DFT results

SevenNet-l3i5+D3(BJ) (machine-learned potential) run on trigonal ordered Mg0.5Zn0.5S0.75Se0.25 (P3m1, no. 156), biaxially strained by -0.8% in the (0001) plane finished: strain energy = 0.945 meV atom⁻¹, average in-plane stress (tensile positive) = -0.882 GPa
MACE-MPA-0 (machine-learned potential) run on tetragonal ordered Ge0.75Sn0.25 (P-4m2, no. 115), biaxially strained by -2% in the (100) plane finished: cell volume per atom = 25.5 Å^3/atom
LDA run on α-bismuth fluoride, Fm-3m starting geometry finished: cell volume per atom = 11.3 Å^3/atom; vs measured: volume = 12.09 Å³/atom (295 K, diffraction)
PET-OMat-S (machine-learned potential) run on tetragonal YLuAl2O6 (I-42m, no. 121) finished: frequency of the lowest Γ-point optical mode (negative values denote imaginary frequencies) = -197.3 cm⁻¹
GGA-PBE run on orthorhombic GeSn4C (Imm2, no. 44) (remark: doubtful: it includes the strain energy of another functional's geometry) finished: formation energy = 0.52 eV per atom
AM05 run on CaMnCoP2 (I-4m2) finished: average DOS within approximately ±0.2 eV of the Fermi level = 0.442 states/eV per atom
GGA-PBE run on tetragonal Au2SbBi (P4/mmm, no. 123) finished: cell volume per atom = 24.3 Å^3/atom
PET-OMat-S (machine-learned potential) run on monoclinic ordered Ge0.25Si0.75 (C2/m, no. 12), P = 1 GPa finished: cell volume per atom = 20.9 Å^3/atom
PET-MAD-S 1.6 (machine-learned potential) run on rhombohedral HgPtAs2 (R3m, no. 160) finished: frequency of the lowest Γ-point optical mode (negative values denote imaginary frequencies) = 25.67 cm⁻¹
GGA-PBE run on β-tin finished: in-plane ρ_0 × λ (⊥ c) = 8.036 10⁻¹⁶ Ω m², ρ_0λ along c = 9.654 10⁻¹⁶ Ω m², E − E(diamond structure) = 38.22 meV atom⁻¹
LDA run on NbWV2S8 (P-6m2), spins ferromagnetic (remark: doubtful: it includes the strain energy of another functional's geometry) finished: formation energy = -1.09 eV per atom
MACE-MPA-0 (machine-learned potential) run on Pb2NbSnO6 (I4/m) finished: frequency of the lowest Γ-point optical mode (negative values denote imaginary frequencies) = -86.20 cm⁻¹